Calculated properties

BiKS2 [P-3m1, no. 164] by hybrid DFT (HSE06) => theoretical smallest direct gap 2.459 eV; vs experiment: BiKS2 (alloy, Fm-3m): band gap = 1.23 eV (diffuse reflectance)
BeP2Sr2 [Cmc2_1, no. 36] by revTPSS (remark: doubtful: it includes the strain energy of another functional's geometry) => formation energy -0.95 eV/atom